First-principles data

| crystal | symmetry | case | measured | theory | atomic volume [A^3/atom] |
|---|---|---|---|---|---|
| τ-Zr$_{2}$Co$_{21}$B$_{6}$ | - | - | volume = 10.26 Å³/atom (diffraction) | SevenNet-0 (machine-learned potential) | 10.2 |
| β-Si3N4 | P63/m | started as P63/m | volume = 10.39 Å³/atom (200 K, diffraction) | SevenNet-0 (machine-learned potential) | 10.6 |